Calculated properties

| Formula | Space group | System | measured | Theory | Remark | Result |
|---|---|---|---|---|---|---|
| tetragonal Y2NiIn | No. 123 | - | - | DFT-PBEsol | without LO-TO splitting | top optical phonon 169 cm⁻¹ |
| rhombohedral cadmium cyanamide | No. 166 | - | volume 13.10 Å³/atom (diffraction) | DFT-PBEsol | - | volume 13.1 Å³ per atom |
| cubic LiAg3 | No. 221 | on the lattice of PtAg3 | - | DFT-PBEsol | without LO-TO splitting | top optical phonon 306 cm⁻¹ |
| Zr2Nb2Zn | I4/mmm | - | - | DFT-HSE06 | doubtful: it includes the strain energy of another functional's geometry | energy of formation -0.10 eV per atom |
| rhombohedral LaCuZn2 | No. 160 | - | - | DFT-r2SCAN | - | resistivity from phonons at 300 K (in the basal plane) 31.50 μΩ cm; resistivity from phonons at 300 K (along c) 98.12 μΩ cm; electron-phonon coupling constant λ 0.823; electrons' mean free path at 300 K 4.208 nm |
| hexagonal Ti4InGeC2 | No. 187 | - | - | DFT (LDA) | doubtful: it includes the strain energy of another functional's geometry | energy of formation -0.83 eV per atom |
| Cu3S2 | R32 | - | - | DFT-HSE06 | - | density of states within about 0.2 eV of the Fermi level 0.764 states/eV per atom |
| monoclinic HfSn2Se6 | No. 12 | - | - | SCAN+rVV10 | - | mean electron mass 0.62 electron masses |
| rhombohedral Ge2Te3 | No. 166 | - | - | rVV10 | - | lowest optical phonon at the zone centre (negative if imaginary) 48.76 cm⁻¹ |
| tetragonal ZnFeSb | No. 129 | - | - | DFT-PBEsol | - | bulk modulus 119 GPa |
| orthorhombic La2Zr2BiPb | No. 74 | - | - | r2SCAN+SOC | - | density of states within about 0.4 eV of the Fermi level 1.004 states/eV per atom |
| orthorhombic CuAlSSe | No. 24 | - | - | DFT-HSE06 | - | theoretical smallest direct gap 2.664 eV |
| rhombohedral HfPd2Te6 | No. 148 | - | - | BEEF-vdW | doubtful: the cell and its end members may not have kept one structure | energy of mixing from PdTe2 and HfTe2 in the P-3m1 structure 98.16 meV/atom |
| Ca5S4Se | C2/m | - | - | AM05 | - | theoretical smallest direct gap 2.649 eV |
| double perovskite strontium aluminum tantalate | - | -2.4% uniaxial strain along [001] | - | DFT (LDA) | without LO-TO splitting | top optical phonon 907 cm⁻¹ |
| tetragonal ordered CdSe0.125Te0.875 | No. 115 | - | - | BLYP+D3(BJ) | - | theoretical band gap 0.65 eV |
| WSi2C3 | P63mc | - | - | HSE12+SOC | - | theoretical band gap 0.00 eV |
| Ca2Rh2Zn | Immm | - | - | BLYP | - | volume 21.1 Å³ per atom |
| cubic Ba2PSbO6 | No. 225 | - | - | SevenNet-l3i5+D3(BJ) (machine-learned potential) | - | bulk modulus 136 GPa |
| antiperovskite Cr3PtN | - | - | - | r2SCAN+SOC | not the ground state; doubtful | density of states within about 0.2 eV of the Fermi level 1.402 states/eV per atom |
| Pb4HgS3Se2 | R3m | - | - | DFT-HSE06 | - | lowest optical phonon at the zone centre (negative if imaginary) -25.98 cm⁻¹ |
| tetragonal Pt4Sn | No. 87 | - | - | DFT-PBEsol | - | energy of formation -0.23 eV per atom |
| tetragonal Al3NAs2 | No. 119 | +1.5% uniaxial strain along [110] | - | AM05 | - | theoretical band gap 0.31 eV |
| AlGa2P2Sb | Cm | +1% biaxial strain in the (100) plane | - | DFT-PBEsol | doubtful | static permittivity 14.1 |